Ta2KRb3Cs2O8 in R3, rhombohedral
functional: PBE0
remark: without LO-TO splitting
highest Γ-point phonon frequency: 853 cm-1

actinium nitride in P6_3mc, hexagonal
functional: r2SCAN
remark: without LO-TO splitting
highest Γ-point phonon frequency: 389 cm-1

rubidium lead fluoride in R3c, rhombohedral
functional: r2SCAN
remark: without LO-TO splitting
highest Γ-point phonon frequency: 397 cm-1

Mo4GaSe4S4 in F-43m, cubic
functional: r2SCAN
remark: without LO-TO splitting
highest Γ-point phonon frequency: 455 cm-1

vanadium dioxyfluoride in Pbam, orthorhombic
functional: r²SCAN+U
remark: without LO-TO splitting
highest Γ-point phonon frequency: 1123 cm-1

magnesium silicon nitride in P4_12_12, tetragonal
functional: r2SCAN
remark: without LO-TO splitting
highest Γ-point phonon frequency: 977 cm-1
experiment: MgSiN2 (wurtzite-derived orthorhombic, Pna21): highest zone-centre phonon 1026 cm⁻¹ (powder, Raman)

NaAlC2N4 in C2/m, monoclinic
functional: B3LYP
remark: without LO-TO splitting
highest Γ-point phonon frequency: 2150 cm-1

ScFeF5 in C2/c, monoclinic
functional: r²SCAN+U
remark: without LO-TO splitting
highest Γ-point phonon frequency: 584 cm-1

bismuth(III) oxide in Pa-3, cubic
functional: r2SCAN
remark: without LO-TO splitting
highest Γ-point phonon frequency: 633 cm-1

Ti2NiZn3O9 in P3c1, trigonal
functional: r2SCAN
remark: without LO-TO splitting
highest Γ-point phonon frequency: 790 cm-1

HfAu2MgS4 in C2/c, monoclinic
functional: HSEsol
remark: without LO-TO splitting
highest Γ-point phonon frequency: 441 cm-1

Ti8Ga2GeO21 in Imm2, orthorhombic
functional: B3LYP
remark: without LO-TO splitting
highest Γ-point phonon frequency: 817 cm-1

Nb3LaO6 in P6_322, hexagonal
functional: r2SCAN
remark: without LO-TO splitting
highest Γ-point phonon frequency: 699 cm-1

SnAl2ZnN4 in I-42m, tetragonal
functional: r2SCAN
remark: without LO-TO splitting
highest Γ-point phonon frequency: 691 cm-1

WYN3 in Pna2_1, orthorhombic
functional: r²SCANh
remark: without LO-TO splitting
highest Γ-point phonon frequency: 990 cm-1

CoSnTa2O8 in P-421m
functional: r²SCAN+U
remark: without LO-TO splitting
highest Γ-point phonon frequency: 888 cm-1

metaboric acid in Cc, monoclinic
functional: r2SCAN
remark: without LO-TO splitting
highest Γ-point phonon frequency: 3270 cm-1

sodium niobate (phase Q)
functional: r2SCAN
remark: without LO-TO splitting
highest Γ-point phonon frequency: 917 cm-1

HfBa2O4 in I4/mmm, tetragonal
functional: r2SCAN
remark: without LO-TO splitting
highest Γ-point phonon frequency: 544 cm-1

LuZn3Hf3F21 in C2/c
functional: r2SCAN
remark: without LO-TO splitting
highest Γ-point phonon frequency: 657 cm-1

Na5C2N7 in I4/mmm, tetragonal
functional: r2SCAN
remark: without LO-TO splitting
highest Γ-point phonon frequency: 2175 cm-1

magnesium molybdate in P-1, triclinic
functional: r2SCAN
remark: without LO-TO splitting
highest Γ-point phonon frequency: 976 cm-1

WBaON2 in Pna2_1, orthorhombic
functional: r²SCANh
remark: without LO-TO splitting
highest Γ-point phonon frequency: 1033 cm-1

BiAsO3 in P2_1/c, monoclinic
functional: r²SCAN+D4
remark: without LO-TO splitting
highest Γ-point phonon frequency: 742 cm-1